Comparing methods with experiment: volume

### La3Ir3O11 (Pn-3)
| source | value | notes |
|---|---|---|
| r2SCAN | 12.61 Å³/atom | calculated |
| experiment | 12.60 Å³/atom | diffraction |

### Heusler YCu2In
| source | value | notes |
|---|---|---|
| HSE06 | 18.28 Å³/atom | calculated |
| r2SCAN | 17.94 Å³/atom | calculated |
| PBEsol | 17.48 Å³/atom | calculated |
| PBE | 18.42 Å³/atom | calculated |
| LDA | 16.78 Å³/atom | calculated |
| experiment | 17.98 Å³/atom | diffraction |

### Ca3Pt4Cd8 (Fm-3m)
| source | value | notes |
|---|---|---|
| PBEsol | 20.19 Å³/atom | calculated |
| r2SCAN | 20.69 Å³/atom | calculated |
| experiment | 20.55 Å³/atom | 293 K, diffraction |

### pentahydroborite (CaB2O(OH)6·2H2O)
| source | value | notes |
|---|---|---|
| r²SCAN+rVV10 | 7.73 Å³/atom | calculated |
| experiment | 8.07 Å³/atom | diffraction |

### Lu4(Te4O10)(SO4)4 (P-1)
| source | value | notes |
|---|---|---|
| r2SCAN | 14.55 Å³/atom | calculated |
| experiment | 14.28 Å³/atom | 100 K, diffraction |

### KYP4O12 (P21)
| source | value | notes |
|---|---|---|
| r2SCAN | 13.14 Å³/atom | calculated |
| experiment | 13.05 Å³/atom | 298 K, diffraction |

### rock-salt EuS (Fm-3m)
| source | value | notes |
|---|---|---|
| LAK | 26.41 Å³/atom | calculated |
| r2SCAN | 25.33 Å³/atom | calculated |
| PBE0 | 26.65 Å³/atom | calculated |
| revPBE+D3 | 23.73 Å³/atom | calculated |
| HSE06 | 26.65 Å³/atom | calculated |
| experiment | 26.58 Å³/atom | diffraction |

### CaH4P2O8 (P-1)
| source | value | notes |
|---|---|---|
| PBE0 | 10.3 Å³/atom | calculated |
| r2SCAN | 10 Å³/atom | calculated |
| r²SCAN+rVV10 | 9.76 Å³/atom | calculated |
| experiment | 10.05 Å³/atom | diffraction |

### C12H14N4S2 (P-1)
| source | value | notes |
|---|---|---|
| r²SCAN+rVV10 | 9.91 Å³/atom | calculated |
| experiment | 10.66 Å³/atom | 293 K, diffraction |

### NH4In(HPO3)2 (P63mc)
| source | value | notes |
|---|---|---|
| r²SCAN+rVV10 | 10.48 Å³/atom | calculated |
| experiment | 10.60 Å³/atom | 293 K, diffraction |

### PdC6N4H8Cl2 (P-1)
| source | value | notes |
|---|---|---|
| r²SCAN+rVV10 | 10.89 Å³/atom | calculated |
| experiment | 11.53 Å³/atom | 100 K, diffraction |

### DyCo2Si2 (I4/mmm)
| source | value | notes |
|---|---|---|
| the RPA on the volume (on r²SCAN's orbitals) | 14.54 Å³/atom | calculated |
| SevenNet-l3i5 (machine-learned potential) | 14.68 Å³/atom | calculated |
| r2SCAN | 14.36 Å³/atom | calculated |
| PET-OMat-S (machine-learned potential) | 14.63 Å³/atom | calculated |
| PBEsol | 14.12 Å³/atom | calculated |
| experiment | 14.71 Å³/atom | diffraction |
| experiment | 15.10 Å³/atom | diffraction |

### BaAgAs (P63/mmc)
| source | value | notes |
|---|---|---|
| LDA | 25.86 Å³/atom | calculated |
| HSEsol | 26.84 Å³/atom | calculated |
| PBE | 28.34 Å³/atom | calculated |
| HSE06 | 27.94 Å³/atom | calculated |
| SevenNet-l3i5+D3(BJ) (machine-learned potential) | 27.37 Å³/atom | calculated |
| experiment | 27.32 Å³/atom | diffraction |

### NdMg3 (Fm-3m)
| source | value | notes |
|---|---|---|
| PBEsol | 25.06 Å³/atom | calculated |
| HSE06 | 27.17 Å³/atom | calculated |
| PBE | 25.51 Å³/atom | calculated |
| LDA+U | 25.26 Å³/atom | calculated |
| HSE12 | 27.49 Å³/atom | calculated |
| experiment | 25.23 Å³/atom | diffraction |

### C9H14Cl6N2O4 (P21)
| source | value | notes |
|---|---|---|
| rVV10 | 11.55 Å³/atom | calculated |
| r²SCAN+rVV10 | 11.46 Å³/atom | calculated |
| SevenNet-0+D3(BJ) (machine-learned potential) | 11.77 Å³/atom | calculated |
| experiment | 12.39 Å³/atom | 293 K, diffraction |

### Li8Bi2PdO10 (C2/m)
| source | value | notes |
|---|---|---|
| r2SCAN | 10.3 Å³/atom | calculated |
| the RPA on the volume (on PBEsol's orbitals) | 10.35 Å³/atom | calculated |
| experiment | 10.37 Å³/atom | diffraction |